First-principles data

Cu2MgSiS4 (space group Pmn2_1, No. 31), under biaxial strain of +0.5% in the (001) plane by LDA -> theoretical band gap 1.65 eV [lab value: unstrained Cu2MgSiS4 (orthorhombic, Pmn21): band gap = 3.2 eV]
B2PAs (space group I-42d), +1.6% biaxial strain in the (100) plane by HSE06 -> theoretical band gap 1.61 eV
TlLaSTe (space group R3m, No. 160) by DD-RSH-CAM -> theoretical band gap 2.27 eV
TiCoSi (space group P63mc) by HSEsol -> theoretical band gap 0.00 eV
Ir2Nb3Zr3 (space group R32, No. 155) by HSEsol+SOC -> theoretical band gap 0.00 eV
MgTiIrGa (space group F-43m), +2% uniaxial strain along [111] by WC -> theoretical band gap 0.93 eV
magnesium carbodiimide (space group R-3m, No. 166), uniaxially strained by -0.8% along [11-20] by HSE06 -> theoretical band gap 5.08 eV
Sn3CdS4 (space group P4/mmm, No. 123), in the unit cell of CdSn3Se4 by AM05 -> theoretical band gap 0.00 eV
ordered SrS0.25Se0.75 (space group R-3m, No. 166) by MN15 -> theoretical band gap 4.27 eV
chalcostibite CuSbS2 (space group Pnma) by sX-LDA -> theoretical band gap 1.47 eV [lab value: band gap = 1.5 eV (approximate)]
Cd4SnSe5 (space group I-4, No. 82), under biaxial strain of +2% in the (001) plane by PBEsol -> theoretical band gap 1.26 eV
indium(II) selenide (space group C2/m, No. 12), under biaxial strain of +0.75% in the (100) plane by HSE06+D3 -> theoretical band gap 1.82 eV [lab value: unstrained InSe (phase not stated): band gap = 1.2 eV (direct, bulk)]
TiZrHfMg3N6 (space group C2, No. 5) by optPBE-vdW -> theoretical band gap 0.84 eV
BiSb3S6 (space group Cm), at 1 GPa by rVV10 -> theoretical band gap 0.43 eV
TaNb2Co2Mo (space group Cmmm), on the lattice of TaNb2W2Mo by HSE06 -> theoretical band gap 0.00 eV
Mg2PN3 (space group Cmc2_1, No. 36), under biaxial strain of -2% in the (100) plane by r2SCAN -> theoretical band gap 4.52 eV [lab value: unstrained Mg2PN3 (Cmc21): band gap = 5.0 eV (powder, diffuse reflectance)]
AlTlBeSe4 (space group I-4, No. 82) by PBEsol -> theoretical band gap 0.81 eV
SrSc2O4 (space group Ama2), +1% biaxial strain in the (010) plane, other dimensions held by r2SCAN -> theoretical band gap 4.02 eV
AlIn4PN4 (space group Imm2, No. 44) by HISS -> theoretical band gap 0.67 eV
HfO2 (space group Pa-3), on the lattice of RuO2 by HSE06 -> theoretical band gap 5.73 eV [lab value: unstrained HfO2 (phase not stated): band gap = 5.8 eV (approximate)]
GeSbTe3 (space group R3m), -1.6% uniaxial strain along [1-100] by LDA -> theoretical band gap 0.00 eV
mercury(II) telluride (space group C222, No. 21) by PBEsol -> theoretical band gap 0.00 eV [lab value: HgTe (phase not stated): band gap = 0.0 eV (zero-gap material)]
BiSbSTe2 (space group Cm, No. 8) by TASK -> theoretical band gap 1.02 eV
GaScO3 (space group C2/m, No. 12) by PBEsol -> theoretical band gap 2.51 eV